Simulation summary

[DFT-PBEsol] stannite-type Cu2CoSiS4: volume = 16.9 Å³ per atom [measured: volume 17.87 Å³/atom (diffraction)]
[DFT-PBE] SrCaC2O6 (Pmc2_1, orthorhombic), +0.75% isotropic strain within the (001) plane: energy relative to the unstrained cell = 0.345 meV/atom, mean in-plane stress, positive in tension = 0.762 GPa
[DFT-PBEsol] BaCaTi2O6 (P4/mmm), +3% biaxial strain in the (001) plane, other dimensions held: mean distance to the nearest neighbour = 2.136 Å, shortest distance from Ba to its first shell of neighbours = 2.853 Å, longest distance from Ba to its first shell of neighbours = 2.884 Å
[PET-OMat-S (machine-learned potential)] intermetallic MgY2NiLi (Cmmm, orthorhombic): bulk modulus = 37 GPa